compound; space group; system; method; calculated band gap E_g [eV]; experiment
BiSbTe3; R3m; sheet, 1 layer; LDA; 0.81; -
MgO; -; (110) slab, ≈10 Å thick, Mg → Zn substitution at the outermost Mg sites; HSE06@PBE; 2.90; -
Al2AsP; P4/mmm; -; rSCAN; 0.00; -
HfSiGe; F222, orthorhombic; -; PBEsol; 0.00; -
rock-salt YN; Fm-3m; (001) surface, 9.7 Å film; HSE06@PBE; 1.41; bulk YN (Fm-3m): band gap 1.5 eV
Li4NF; I41/a; (001) surface, 9.8 Å film; PBEsol+D3; 1.27; -
(10-10) InCsI2 surface; P-3m1, trigonal; 9.0 Å slab; r²SCAN; 2.98; -
MgZn2O3; Cm; -; rSCAN; 1.89; MgZn2O3 (alloy, P63mc): band gap 3.99 eV (film, optical transmission)
(010) Pb3SSe2 surface; Immm, orthorhombic; 9.1 Å slab; PBE0@PBE; 2.04; -
tetragonal Pt2Si; -; -; WC; 0.00; -
CuSn4; Ccce; (010) surface, 18.1 Å film; PBE+D3(BJ); 0.00; -
GaAl5As6; P31m, trigonal; -; r2SCAN+D3(BJ)-ATM; 1.69; -
BiSb3Se6; Cm; sheet, 2 layers; rev-vdW-DF2; 0.31; -
(100) β-Ga2O3 surface; C2/m, monoclinic; 12.1 Å slab; PW91; 2.00; bulk Ga2O3 (β, C2/m): optical gap 4.7 eV (single crystal, (100) face, UV transmission)
Sc2S3; C2/m; (010) surface, 21.9 Å film; PBEsol; 0.95; bulk Sc2S3 (Fddd): band gap 2.78 eV
(001) rock-salt AgBr surface; Fm-3m, cubic; 8.8 Å slab; HSE06@PBE; 2.21; bulk AgBr (Fm-3m): band gap 2.5 eV (powder, UV-vis diffuse reflectance)
Hg3ZnSe2Te2; Cm; (010) surface, 10.9 Å film; WC; 0.87; -
SnGe2Si9; Cm, monoclinic; -; r2SCAN+rVV10; 0.47; -
(100) TiSiO4 surface; Cmmm, orthorhombic; 9.4 Å slab; PBEsol; 0.69; -
(11-20) AlGaB2N4 surface; P3m1, trigonal; 5.7 Å slab; AM05; 2.17; -
Rh3Co4Ru5; C2; -; LAK; 0.00; -
(010) NiCo2VSi2 surface; P21/m, monoclinic; 7.1 Å slab; PBEsol; 0.00; -
MgZnO2; R-3m; -; PBE0@PBE; 4.87; MgZnO2 (alloy, P63mc): band gap 4.5 eV (film)
Ga2AsN; Cm, monoclinic; -; HSE06@PBE; 1.19; -